| formula | space group | measured | theory | volume [Å³/atom] |
|---|---|---|---|---|
| Ca2NiPtP2 | Pmc21 | - | DFT (r2SCAN) | 18.8 |
| Ag<sub>4</sub>In<sub>3</sub>Sb(SeO<sub>4</sub>)<sub>8</sub> | C2/m | - | r2SCANh | 14.8 |
| KSrNb<sub>2</sub>O<sub>6</sub> | P4/mmm | - | DFT (r2SCAN) | 12.9 |
| Ag<sub>2</sub>BiO<sub>3</sub> | Pnn2 | volume = 15.10 Å³/atom (diffraction) | DFT (r2SCAN) | 15.2 |
| Ag2ZrTe3 | C2/m | - | DFT (r2SCAN) | 28.6 |
| Na<sub>4</sub>SeS | P4/mmm | - | HSE06+D3 | 22.8 |
| CuN<sub>3</sub> | I4<sub>1</sub>/amd | - | r2SCAN+rVV10 | 11.4 |
| TaGe | Immm | - | DFT (r2SCAN) | 17.4 |